{"compound": "Na2InBi", "space_group": "Cmcm", "method": "PBEsol", "mean atomic volume [Å3/atom]": 28.7}
{"compound": "Ti2MoGeSi5", "space_group": "C2", "method": "r²SCAN+SOC", "mean atomic volume [Å3/atom]": 14.0}
{"compound": "Au4Al", "space_group": "#87", "measured": "Au4Al (P213): volume 16.59 Å³/atom (diffraction)", "method": "LDA", "mean atomic volume [Å3/atom]": 16.2}
{"compound": "Rh5Sn", "space_group": "#65", "method": "HSE06", "mean atomic volume [Å3/atom]": 14.4}
{"compound": "ordered Cd0.8Hg0.2S", "space_group": "#160", "method": "r2SCAN", "mean atomic volume [Å3/atom]": 25.5}
{"compound": "Ta2NbAsSb2", "space_group": "#38", "method": "HSE06", "mean atomic volume [Å3/atom]": 19.6}
{"compound": "trinickel silicide (Ni3Si)", "space_group": "#221", "system": "under uniaxial strain of +2% in the [110] direction", "method": "r2SCAN", "mean atomic volume [Å3/atom]": 10.5}
{"compound": "TaNbCu3Al3", "space_group": "#99", "system": "-3% (001) biaxial strain", "method": "mBEEF", "mean atomic volume [Å3/atom]": 14.0}
{"compound": "NbVW2", "space_group": "#225", "method": "PBEsol", "mean atomic volume [Å3/atom]": 15.4}
{"compound": "MgGa2", "space_group": "#191", "measured": "MgGa2 (P63/mmc): volume 19.01 Å³/atom (diffraction)", "method": "r²SCAN-L", "mean atomic volume [Å3/atom]": 18.1}
{"compound": "Mg3In2Se6", "space_group": "#146", "method": "PET-OMat-S+D3(BJ) (machine-learned potential)", "mean atomic volume [Å3/atom]": 27.4}
{"compound": "AgCdAlSe3", "space_group": "#8", "method": "PBEsol", "mean atomic volume [Å3/atom]": 25.4}
{"compound": "LaAu3B", "space_group": "Pm-3m", "method": "BLYP", "mean atomic volume [Å3/atom]": 20.8}
{"compound": "WIr2Cu", "space_group": "#139", "method": "BLYP", "mean atomic volume [Å3/atom]": 15.0}
{"compound": "SrLaZn3In", "space_group": "#156", "method": "WC", "mean atomic volume [Å3/atom]": 24.6}
{"compound": "Ti3ZnAl2", "space_group": "#123", "method": "HSE06", "mean atomic volume [Å3/atom]": 15.8}